Q: What does HSE12 give for zirconium ditelluride (ZrTe$_2$) (space group R-3m)?
A: The theoretical bandgap is 0.0 eV.

Task: estimate the HISS result for In3AlAs4 (space group R3m).
Answer: average volume per atom 27 Å³/atom

Q: What does DFT-HSE06 give for Na$_4$Ag$_2$Br$_5$Cl (space group Cmmm) (remark: doubtful: it includes the strain energy of another functional's geometry)?
A: The mixing energy relative to Na$_2$AgCl$_3$ and Na$_2$AgBr$_3$ in the I4/mmm structure is 8.722 meV per atom.

Task: estimate the optB86b-vdW result for Sb$_2$ZrO$_5$ (space group Cmc2$_1$) (remark: doubtful).
Answer: m$_h$* (harmonic average over directions) 1.390 m0

Q: What does PET-MAD-S 1.6 (machine-learned potential) give for LiTlGeF$_6$ (space group P312)?
A: The average volume per atom is 16 Å³/atom.

Task: estimate the DFT (LDA) result for PdGeTe$_4$ (space group P2/m).
Answer: mean density of states in a window of roughly ±0.2 eV centred on E$_F$ 0.534 states/eV per atom

Q: What does DFT-HSE06 give for In$_3$Al$_3$PN$_5$ (space group P3m1)?
A: The mean density of states in a window of roughly ±0.4 eV centred on E$_F$ is 0.065 states/eV per atom.

Q: What does DFT-PBEsol give for LiMoOsGa (space group F-43m)?
A: The ν$_H$ is 0.317, the longitudinal wave velocity of the polycrystalline aggregate is 5.361 km s⁻¹, the transverse sound velocity v$_t$ of the polycrystalline aggregate is 2.774 km s⁻¹ and the Debye temperature from elastic wave velocities is 387.8 K.

Q: What does DFT (LDA) give for WV$_2$N (space group C2/m) (remark: doubtful: it includes the strain energy of another functional's geometry)?
A: The ΔE$_f$ is -0.8 eV/atom.

Task: estimate the DFT-PBEsol result for BeZn$_3$S$_2$Se$_2$ (space group Pm).
Answer: transverse sound velocity v$_t$ of the polycrystalline aggregate 2.758 km s⁻¹ and Debye temperature from elastic wave velocities 341.2 K

Task: estimate the PBEsol+DMFT result for Li$_2$RuBr$_6$ (space group R-3).
Answer: maximum dynamically screened moment of a d shell in the paramagnetic state 1.745 μ_B and maximum instantaneous local moment of a d shell 2.143 μ_B

Q: What does DFT-HSE06 give for Ca3WO6 (space group P21/c) (remark: without LO-TO splitting)?
A: The highest optical phonon frequency at Γ is 830 cm^-1.
In the lab, Ca3WO6 (P21/c) shows a highest zone-centre phonon of 811 cm⁻¹ (powder, Raman).

Q: What does r²SCAN+rVV10 give for Ni$_2$PtAl$_3$ (space group Cmmm)?
A: The ΔE$_f$ is -0.8 eV/atom.

Task: estimate the evGW0@r²SCAN result for Sr6SnPbNF (space group F-43m).
Answer: theoretical bandgap 0.5 eV

Task: estimate the AM05 result for Ba2LaNbO6 (space group C2/m) (+2% uniaxial strain along [100]).
Answer: wavenumber of the lowest-lying optical phonon at the Brillouin zone centre (negative if imaginary) 32.30 cm^-1

Task: estimate the TM result for LiAg (space group Fd-3m).
Answer: theoretical bandgap 0.0 eV

Task: estimate the DFT-r2SCAN result for ZnAlPS (space group R3m) (+2% biaxial strain in the (10-10) plane).
Answer: average volume per atom 21 Å³/atom

Q: What does DFT-r2SCAN give for B$_4$Sb$_3$As (space group P-43m)?
A: The average lattice thermal conductivity at room temperature is 198.2 W/(m K) and the isotopically pure lattice thermal conductivity κ$_{pure}$ at room temperature, averaged over x, y and z is 288.7 W/(m K).

Task: estimate the DFT-r2SCAN result for Cs$_2$SrS$_2$O$_8$ (space group R-3m).
Answer: average volume per atom 17 Å³/atom

Task: estimate the PET-OMAD-S (machine-learned potential) result for TiPdAu (space group I4mm).
Answer: elastic tensor component C$_{44}$ 76.80 GPa and ν$_H$ 0.368

Q: What does DFT (LDA) give for VRuCoSi$_3$ (space group R3m) (at 3 GPa)?
A: The mean density of states in a window of roughly ±0.2 eV centred on E$_F$ is 0.719 states/eV per atom.

Q: What does PET-OMat-S (machine-learned potential) give for Sn$_3$Si$_4$C$_3$ (space group R3m) (+1% biaxial strain in the (0001) plane)?
A: The total energy per atom referenced to zero strain is 1.584 meV per atom and the average of the two in-plane principal stresses (tension taken as positive) is 1.371 GPa.

Q: What does HISS give for ordered In$_{0.75}$Al$_{0.25}$N (space group R3m)?
A: The theoretical bandgap is 1.9 eV.

Task: estimate the SevenNet-0 (machine-learned potential) result for ZnAlBTe4 (space group I-4).
Answer: elastic tensor component C$_{44}$ 16.92 GPa, ν$_H$ 0.322, longitudinal wave velocity of the polycrystalline aggregate 3.115 km s⁻¹, transverse sound velocity v$_t$ of the polycrystalline aggregate 1.596 km s⁻¹ and Debye temperature from elastic wave velocities 173.1 K

Task: estimate the DFT-r2SCAN result for BaGa$_4$Zn$_3$ (space group P4/mmm).
Answer: mean density of states in a window of roughly ±0.2 eV centred on E$_F$ 0.375 states/eV per atom

Q: What does DFT-PBEsol give for IrPtNi$_2$Si$_2$ (space group P4mm)?
A: The ΔE$_f$ is -0.6 eV/atom.

Q: What does LDA (VWN) give for AuSn (space group I4/mmm)?
A: The mean density of states in a window of roughly ±0.4 eV centred on E$_F$ is 0.468 states/eV per atom.

Q: What does r²SCAN+rVV10 give for Fe$_2$CoPtNi$_2$ (space group P4mm)?
A: The magnetic moment per atom is 1.6 μB/atom.

Task: estimate the DFT (LDA) result for Mg$_2$HgZnTe$_4$ (space group Pmm2) (-0.8% biaxial strain in the (100) plane).
Answer: total energy per atom referenced to zero strain 1.058 meV per atom and average of the two in-plane principal stresses (tension taken as positive) -0.641 GPa

Task: estimate the PET-OMat-S (machine-learned potential) result for 9R perovskite barium metasilicate (+2.4% biaxial strain in the (11-20) plane).
Answer: total energy per atom referenced to zero strain 12.72 meV per atom and average of the two in-plane principal stresses (tension taken as positive) 6.608 GPa

Task: estimate the DFT-PBEsol result for AuPt2 (space group C2/m).
Answer: theoretical bandgap 0.0 eV

Q: What does SOGGA11 give for Li2NaAuO (space group P4/mmm)?
A: The wavenumber of the lowest-lying optical phonon at the Brillouin zone centre (negative if imaginary) is -31.86 cm^-1.